Volume, by material and method

### BaMnF5 (P212121)
| source | value | notes |
|---|---|---|
| PBE+U | 15.87 Å³/atom | calculated |
| r2SCAN+rVV10 | 13.82 Å³/atom | calculated |
| r2SCAN+U | 14.22 Å³/atom | calculated |
| experiment | 14.30 Å³/atom | diffraction |

### Rb3Co(NO3)Cl4 (Pnma)
| source | value | notes |
|---|---|---|
| r2SCAN+U | 24.71 Å³/atom | calculated |
| experiment | 24.33 Å³/atom | 173 K, diffraction |

### C9H6N12S4Zn4 (R3m)
| source | value | notes |
|---|---|---|
| r2SCAN+rVV10 | 13.01 Å³/atom | calculated |
| experiment | 13.61 Å³/atom | 298 K, diffraction |

### K7CaGd2B15O30 (R32)
| source | value | notes |
|---|---|---|
| r2SCAN | 14.14 Å³/atom | calculated |
| experiment | 13.95 Å³/atom | 296 K, diffraction |

### SbSeI (Pnma)
| source | value | notes |
|---|---|---|
| PBE | 36.13 Å³/atom | calculated |
| PBE0 | 34.57 Å³/atom | calculated |
| r2SCAN | 33.91 Å³/atom | calculated |
| PBEsol | 30.87 Å³/atom | calculated |
| BEEF-vdW | 36.64 Å³/atom | calculated |
| experiment | 31.15 Å³/atom | diffraction |

### Nd2B6O10(OH)4·H2O (C2/c)
| source | value | notes |
|---|---|---|
| r2SCAN+rVV10 | 9.33 Å³/atom | calculated |
| experiment | 9.48 Å³/atom | 293 K, diffraction |

### Ruddlesden-Popper K3Cu2F7
| source | value | notes |
|---|---|---|
| r2SCAN | 14.2 Å³/atom | calculated |
| r2SCAN+U | 14.4 Å³/atom | calculated |
| experiment | 14.77 Å³/atom | diffraction |

### A-site-ordered perovskite NdCu3Fe4O12
| source | value | notes |
|---|---|---|
| r2SCAN+U | 10.14 Å³/atom | calculated |
| r2SCAN | 9.8 Å³/atom | calculated |
| r2SCAN+U+rVV10 | 10.06 Å³/atom | calculated |
| experiment | 10.06 Å³/atom | 100 K, diffraction |
| experiment | 9.92 Å³/atom | 300 K, diffraction |

### Na2W2O7 (Cmce)
| source | value | notes |
|---|---|---|
| PBE | 15.11 Å³/atom | calculated |
| PBEsol | 14.48 Å³/atom | calculated |
| r2SCAN | 14.35 Å³/atom | calculated |
| LDA | 13.65 Å³/atom | calculated |
| PBE0 | 14.63 Å³/atom | calculated |
| experiment | 14.36 Å³/atom | diffraction |

### C10H10ClNO (P21)
| source | value | notes |
|---|---|---|
| r2SCAN+rVV10 | 9.68 Å³/atom | calculated |
| experiment | 10.04 Å³/atom | 150 K, diffraction |

### KSrPO4 (Pnma)
| source | value | notes |
|---|---|---|
| r2SCAN | 14.02 Å³/atom | calculated |
| r2SCAN+rVV10 | 13.78 Å³/atom | calculated |
| experiment | 14.08 Å³/atom | 293 K, diffraction |

### LuAg4 (I4/m)
| source | value | notes |
|---|---|---|
| HSE06 | 19.13 Å³/atom | calculated |
| r2SCAN | 18.61 Å³/atom | calculated |
| PBEsol | 18.04 Å³/atom | calculated |
| PBE | 19.21 Å³/atom | calculated |
| BEEF-vdW | 19.86 Å³/atom | calculated |
| experiment | 18.50 Å³/atom | diffraction |

### C4H4N6O2 (P21/c)
| source | value | notes |
|---|---|---|
| r2SCAN+rVV10 | 9.04 Å³/atom | calculated |
| experiment | 9.66 Å³/atom | 295 K, diffraction |
| experiment | 10.56 Å³/atom | 170 K, diffraction |
| experiment | 10.34 Å³/atom | 296 K, diffraction |

### Na4UO2(CO3)3 (P-3c1)
| source | value | notes |
|---|---|---|
| r2SCAN | 12.66 Å³/atom | calculated |
| experiment | 12.75 Å³/atom | diffraction |
| experiment | 12.74 Å³/atom | 293 K, diffraction |

### C10H6I2 (Cc)
| source | value | notes |
|---|---|---|
| r2SCAN+rVV10 | 13.43 Å³/atom | calculated |
| experiment | 13.68 Å³/atom | 100 K, diffraction |

### HoHP4O12 (P21/c)
| source | value | notes |
|---|---|---|
| r2SCAN | 12.71 Å³/atom | calculated |
| experiment | 12.64 Å³/atom | 296 K, diffraction |